Compound & Space group & Case & Method & Result & measured \\
\hline
Al2Sn & I4/mmm & on the lattice of Al2Pb & PBE & computed electronic band gap 0.00 eV & - \\
cubic cesium lead tribromide & Pm$\bar{3}$m & - & PBE & computed electronic band gap 1.90 eV & - \\
GeTi3O8 & C2 & - & HSE06 & computed electronic band gap 5.10 eV & - \\
InGaAlP$_3$ & P3m1 & - & PBE+SOC & computed electronic band gap 0.87 eV & - \\
TaAg$_3$ & Pm$\bar{3}$m & +1.5% uniaxial deformation along [111] & EAM (force field) & V/N 17.2 Å³ per atom & - \\
Y$_3$BiO$_4$Se$_2$ & Amm2 & ε$_{biax}$ = -0.5% in the (010) plane & r2SCAN & V/N 17.7 Å³ per atom & - \\
TaNBr & - & sheet & PBEsol & near-Fermi-level density of states (DOS, window half-width ≈ 0.2 eV) 1.006 states/eV per atom & - \\
CuAlO2 & P3m1 & - & MACE-MPA-0 (machine-learned potential) & V/N 11.7 Å³ per atom & CuAlO2 (R-3m): volume = 10.04 Å³/atom (diffraction) \\